{"formula": "cubic Sr₂InTaO₆", "sg": "Fm3̄m, No. 225", "case": "on the lattice of Sr2FeTaO6", "xc": "PBEsol", "remark": "without LO-TO splitting", "ω_max(Γ) [1/cm]": 981}
{"formula": "trigonal BaCdO₂", "sg": "P3₁21, No. 152", "xc": "r2SCAN+D3(BJ)", "remark": "without LO-TO splitting", "ω_max(Γ) [1/cm]": 561}
{"formula": "rhombohedral In₄GaP₃Sb₂", "sg": "R3m, No. 160", "case": "+0.8% biaxial strain in the (11-20) plane", "xc": "PET-OMAD-S (machine-learned potential)", "remark": "without LO-TO splitting", "ω_max(Γ) [1/cm]": 309}
{"formula": "orthorhombic YTaN₂O", "sg": "Pmc2₁, No. 26", "xc": "PBEsol", "remark": "without LO-TO splitting", "ω_max(Γ) [1/cm]": 917}
{"formula": "orthorhombic InGa₃AsBi₃", "sg": "Amm2, No. 38", "xc": "MACE-MPA-0+D3(BJ) (machine-learned potential)", "remark": "without LO-TO splitting", "ω_max(Γ) [1/cm]": 218}
{"formula": "fluorite-type PtAl₂", "case": "-2.4% uniaxial strain along [001]", "xc": "LDA", "remark": "without LO-TO splitting", "ω_max(Γ) [1/cm]": 326}
{"formula": "trigonal BaTa₂Se₆", "sg": "P3̄1m, No. 162", "xc": "LDA", "remark": "without LO-TO splitting", "ω_max(Γ) [1/cm]": 234}
{"formula": "tetragonal Ca₂Rh", "sg": "I4/mcm, No. 140", "xc": "PET-OMat-S (machine-learned potential)", "remark": "without LO-TO splitting", "ω_max(Γ) [1/cm]": 211}
{"formula": "rhombohedral CdHg₃ZnTe₅", "sg": "R3m, No. 160", "xc": "PET-OMat-S (machine-learned potential)", "remark": "without LO-TO splitting", "ω_max(Γ) [1/cm]": 167}
{"formula": "tetragonal IrRh₂Pt", "sg": "I4/mmm, No. 139", "xc": "PBEsol", "remark": "without LO-TO splitting", "ω_max(Γ) [1/cm]": 225}
{"formula": "Mg2ZnS3", "sg": "Cc", "case": "on the lattice of Mg2ZnSe3", "xc": "r²SCAN", "remark": "without LO-TO splitting", "ω_max(Γ) [1/cm]": 281}
{"formula": "AgSn2Te3", "sg": "Immm", "case": "+1% uniaxial strain along [010]", "xc": "PBEsol", "remark": "without LO-TO splitting", "ω_max(Γ) [1/cm]": 122}
{"formula": "tetragonal La₂RuCuC", "sg": "P4/mmm, No. 123", "xc": "PBEsol", "remark": "without LO-TO splitting", "ω_max(Γ) [1/cm]": 721}
{"formula": "rhombohedral ZrTiCSe", "sg": "R3m, No. 160", "xc": "PET-OMat-S (machine-learned potential)", "remark": "without LO-TO splitting", "ω_max(Γ) [1/cm]": 545}
{"formula": "orthorhombic V₂Ni", "sg": "Fmmm, No. 69", "xc": "r²SCAN", "remark": "without LO-TO splitting", "ω_max(Γ) [1/cm]": 296}
{"formula": "tetragonal Pb₂VO₄", "sg": "I4/mmm, No. 139", "case": "on the lattice of Ba2VO4", "xc": "r²SCAN", "remark": "without LO-TO splitting", "ω_max(Γ) [1/cm]": 573}
{"formula": "MoSi2-type Ti2Pd", "sg": "I4/mmm", "xc": "r²SCAN", "remark": "without LO-TO splitting", "ω_max(Γ) [1/cm]": 319}
{"formula": "zincblende ZnS", "sg": "F4̄3m, No. 216", "case": "+1.6% biaxial strain in the (110) plane", "xc": "r²SCAN", "remark": "without LO-TO splitting", "ω_max(Γ) [1/cm]": 266, "expt.": "unstrained ZnS (F-43m): highest zone-centre phonon = 277 cm⁻¹ (Raman scattering at room temperature)"}
{"formula": "orthorhombic In₃BP₂Sb₂", "sg": "Pmm2, No. 25", "xc": "r²SCAN", "remark": "without LO-TO splitting", "ω_max(Γ) [1/cm]": 473}
{"formula": "PbHgSTe", "sg": "Pmm2", "xc": "r²SCAN", "remark": "without LO-TO splitting", "ω_max(Γ) [1/cm]": 224}
{"formula": "rhombohedral Hg₅Se₄Te", "sg": "R3m, No. 160", "case": "-1.2% uniaxial strain along [0001]", "xc": "Stillinger-Weber (force field)", "remark": "without LO-TO splitting", "ω_max(Γ) [1/cm]": 214}
{"formula": "IrNiCu", "sg": "P3m1", "xc": "r²SCAN", "remark": "without LO-TO splitting", "ω_max(Γ) [1/cm]": 274}
{"formula": "cubic Mg₄LaY", "sg": "F4̄3m, No. 216", "xc": "HSEsol", "remark": "without LO-TO splitting", "ω_max(Γ) [1/cm]": 318}
{"formula": "hexagonal V₂GeN", "sg": "P6₃/mmc, No. 194", "case": "on the lattice of Ti2GeN", "xc": "PET-OMat-S (machine-learned potential)", "remark": "without LO-TO splitting", "ω_max(Γ) [1/cm]": 527}
{"formula": "rhombohedral Ti₂Mn₂Ru", "sg": "R3̄m, No. 166", "xc": "r²SCAN", "remark": "doubtful; without LO-TO splitting", "ω_max(Γ) [1/cm]": 268}
{"formula": "Ni3InC", "sg": "Pm-3m", "xc": "SevenNet-l3i5 (machine-learned potential)", "remark": "without LO-TO splitting", "ω_max(Γ) [1/cm]": 494}
{"formula": "cubic Ti₂RuCu", "sg": "Fm3̄m, No. 225", "xc": "PET-OMat-S (machine-learned potential)", "remark": "without LO-TO splitting", "ω_max(Γ) [1/cm]": 242}
{"formula": "monoclinic CsI₂", "sg": "C2/m, No. 12", "xc": "r²SCAN", "remark": "without LO-TO splitting", "ω_max(Γ) [1/cm]": 155}
{"formula": "cubic PtAg₃", "sg": "Pm3̄m, No. 221", "xc": "HSE12s", "remark": "without LO-TO splitting", "ω_max(Γ) [1/cm]": 170}
{"formula": "rhombohedral InSbTe₃", "sg": "R3m, No. 160", "xc": "r2SCAN+D3(BJ)", "remark": "without LO-TO splitting", "ω_max(Γ) [1/cm]": 170}
{"formula": "half-Heusler TiPtGe", "sg": "F-43m", "case": "-1% uniaxial strain along [001]", "xc": "SOGGA11", "remark": "without LO-TO splitting", "ω_max(Γ) [1/cm]": 253}
{"formula": "Y3Zn2CdIn6", "sg": "C2/m", "case": "-1% uniaxial strain along [010]", "xc": "PET-OMAD-S (machine-learned potential)", "remark": "without LO-TO splitting", "ω_max(Γ) [1/cm]": 185}